We ran PET-OMAD-S (machine-learned potential) on spinel Y2CdSe4 (Fd-3m) and found that its average volume per atom is 28.0 Å³/atom. We ran revPBE on bismuth nickelate (R3c) ((0001)-plane biaxial strain: +0.8%) and found that its average volume per atom is 12.0 Å³/atom. When the La-Zn compound LaZn (Pm-3m) is calculated with PET-OMAD-S (machine-learned potential), the average volume per atom is 24.9 Å³/atom. In experiments on it, the volume is 26.37 Å³/atom (diffraction). We ran r²SCAN on Sn3GeSi3 (Cm) and found that its average volume per atom is 26.3 Å³/atom. We ran GGA-PBE on the zirconium vanadium silicide ZrV3Si4 (Pmm2) and found that its average volume per atom is 14.4 Å³/atom. When the magnesium antimonide Mg2Sb (Fm-3m) is calculated with PET-OMAD-S (machine-learned potential), the average volume per atom is 27.1 Å³/atom. When h-BN (P63/mmc) (+2% biaxial strain in the (0001) plane) is calculated with rVV10, the average volume per atom is 9.6 Å³/atom. Experimentally, unstrained BN (P63/mmc) has a volume of 9.04 Å³/atom (diffraction). When hcp strontium is calculated with PET-OMAD-S (machine-learned potential), the average volume per atom is 52.1 Å³/atom. Measurements on Sr (Fm-3m) find a volume of 56.32 Å³/atom (diffraction). We ran GGA-PBE on the hafnium tantalum vanadium nitride HfTaVN3 (P3m1) and found that its average volume per atom is 10.4 Å³/atom. When the hafnium tin oxide HfSn3O8 (P-4m2) (at 8 gigapascals) is calculated with PET-OMat-S (machine-learned potential), the average volume per atom is 11.2 Å³/atom. We ran LDA on the calcium cadmium oxide CaCdO2 (P4/mmm) and found that its average volume per atom is 12.7 Å³/atom. We ran GFN1-xTB (tight binding) on titanium dioxide (P3121) and found that its average volume per atom is 17.0 Å³/atom. In the lab, TiO2 (P42/mnm) shows a volume of 10.38 Å³/atom (diffraction). When TiSiN2O (P21) is calculated with r²SCAN, the average volume per atom is 14.0 Å³/atom. When the tantalum niobium phosphide TaNbP2 (Imm2) ((010)-plane biaxial strain: -1.2%) is calculated with r²SCAN, the average volume per atom is 15.6 Å³/atom. We ran GGA-PBE on 2H-silver gallium oxide and found that its average volume per atom is 12.5 Å³/atom. Experiment gives AgGaO2 (Pna21) a volume of 13.59 Å³/atom (293 K, diffraction). When AuCuSn2 (P-3m1) (-0.8% biaxial strain in the (10-10) plane) is calculated with PET-MAD-S 1.6 (machine-learned potential), the average volume per atom is 20.6 Å³/atom. When Mg5ZnSe6 (Cmmm) is calculated with r²SCAN, the average volume per atom is 20.2 Å³/atom. We ran SevenNet-l3i5 (machine-learned potential) on the magnesium zinc arsenide Mg10ZnAs (Amm2) (remark: doubtful: it relaxed to a cell whose proportions differ from the given one's by over 8%) and found that its average volume per atom is 21.6 Å³/atom. When hexagonal nickel(II) telluride ((0001)-plane biaxial strain: +1%) is calculated with vdW-DF-cx, the average volume per atom is 18.2 Å³/atom. In the lab, unstrained NiTe (P63/mmc) shows a volume of 18.15 Å³/atom (diffraction). When HfTi6C2N5 (R3m) ((0001)-plane biaxial strain: -2.4%) is calculated with GGA-PBEsol, the average volume per atom is 9.5 Å³/atom. We ran GGA-PBEsol on ZrNbN2 (Imma) (+1% uniaxial strain along [100]) and found that its average volume per atom is 11.2 Å³/atom. When HfNiGe (F-43m) is calculated with MACE-MPA-0 (machine-learned potential), the average volume per atom is 16.7 Å³/atom. When the Nb-W compound NbW2 (P-3m1) is calculated with GGA-PBEsol, the average volume per atom is 16.2 Å³/atom. When GaAlAsSb (R3m) is calculated with WC, the average volume per atom is 26.0 Å³/atom.